## palladium (Pd) (space group Fm-3m, #225)
vdW-DF-cx results
volume: 14.7 Å3/atom
expt.: volume 14.75 Å³/atom (diffraction)

## indium monosulfide (InS), two-dimensional (2D) nanosheet, parallel bilayer, S-on-S stacking
HSE06@PBE results
theoretical Eg (direct): 2.341 eV

## ordered Al0.5Ga0.5As (space group P3m1, #156), 4/4 SL
PBE+D3 results
electron effective mass m*: 0.12 mₑ

## SnBiSbTe4, sheet, two layers, turned 180°, Te over a deeper Te
PBEsol results
theoretical Eg (direct): 0.462 eV